Computed values

| Compound | Symmetry | Case | Functional | Remark | Result | lab value |
|---|---|---|---|---|---|---|
| C2H9N11O8 | C2/c | at 1.5 GPa | r2SCAN+D3(BJ) | - | volume 8.5 Å³ per atom | C2H9N11O8 (C2/c) at ambient pressure: volume = 9.15 Å³/atom (85 K, diffraction) |
| TlAsH4 | C2 | - | PET-OMat-S (machine-learned potential) | without LO-TO splitting | highest zone-center phonon 2035 cm⁻¹ | - |